Calculated properties

SiO$_2$ (Ama2), +2% (100) biaxial strain, out-of-plane dimension fixed | GGA-PBEsol | CBM effective mass: 0.57 mₑ [experiment: SiO2 (amorphous): electron mass = 0.5 m_e (film, tunnelling effective mass, thermally grown thin oxide, Fowler-Nordheim tunnelling)]
InBiSb4Se6Te3, sheet, +2.4% biaxial strain in its plane | HSE06@PBE | computed bandgap energy: 1.01 eV
RbLiTa2O6 (P4/mmm) | GGA-PBEsol (remark: without LO-TO splitting) | highest Γ-point phonon frequency: 896 1/cm
Na$_3$BiO$_4$ (Cmmm), -2.4% isotropic strain within the (001) plane | GLLB-SC | computed minimum vertical band gap: 3.019 eV [experiment: unstrained Na3BiO4 (monoclinic, P2/c): band gap = 2.61 eV (powder)]
HfTi2VSi8 (Pm) | r2SCAN meta-GGA | density ρ: 5.288 g cm⁻³ | mean nearest-neighbour distance: 2.493 Å | a: 7.052 Å | b-axis lattice constant: 3.573 Å | c: 7.076 Å | lattice parameter β (conventional cell): 104.4 °
SiMoN$_2$Br$_4$ (Amm2) | rev-vdW-DF2 | density ρ: 3.162 g cm⁻³ | mean nearest-neighbour distance: 2.014 Å | a: 5.675 Å | b-axis lattice constant: 12.28 Å | c: 7.110 Å | average first-shell bond length around the Br site: 2.305 Å
Al$_6$NP$_3$Sb$_2$ (P3m1), at 1.5 gigapascals | r2SCAN meta-GGA | D(E) averaged from about 0.4 eV below to about 0.4 eV above E$_F$: 0.081 states/eV per atom
TaZrSe3Te (P3m1) | MS2 (remark: doubtful: it includes the strain energy of another functional's geometry) | E$_{form}$: -0.91 eV per atom